First-principles data

Task: estimate the rev-vdW-DF2 result for Mo₃VTe₈ (space group #187) (+1.5% (0001) biaxial strain).
Answer: strain perpendicular to the (0001) plane -1.173 %

Q: What does GGA-PBE give for an isolated sheet of Pt₃CdSe₄ (remark: doubtful)?
A: The VBM depth below vacuum is 5.6 eV.

Task: estimate the GGA-PBE result for Co₃Ni₂₀P₆ (space group #225).
Answer: largest local spin magnetic moment μ_spin 2.060 Bohr magnetons

Q: What does r²SCAN give for YSc₂InN₄ (space group #139) (using the YSc₂GaN₄ cell parameters)?
A: The mean nearest-neighbor separation is 2.207 angstrom and the average distance from the In site to its 6 nearest neighbors is 2.274 angstrom.

Task: estimate the CHGNet 0.3.0 (machine-learned potential) result for chalcopyrite copper aluminum disulfide (space group #122).
Answer: mean atomic volume 19 A^3/atom
In the lab, CuAlS2 (I-42d) shows a volume of 18.57 Å³/atom (diffraction).

Q: What does r2SCAN+rVV10 give for WMo₂ (space group #164)?
A: The average DOS within approximately ±0.2 eV of the Fermi level is 0.498 states/eV per atom and the mean Fermi velocity ⟨vF⟩ is 8.093 10⁵ m/s.

Task: estimate the vdW-DF-C09 result for CoPt (space group #221).
Answer: mean atomic volume 13 A^3/atom
In experiments on CoPt (P4/mmm), the volume is 13.34 Å³/atom (diffraction).

Task: estimate the PET-OMat-S+D3(BJ) (machine-learned potential) result for Mg₂CdO₃ (space group #71) (-1.5% (001) biaxial strain).
Answer: total energy per atom referenced to zero strain 4.635 meV per atom and average of the two in-plane principal stresses (tension taken as positive) -4.672 GPa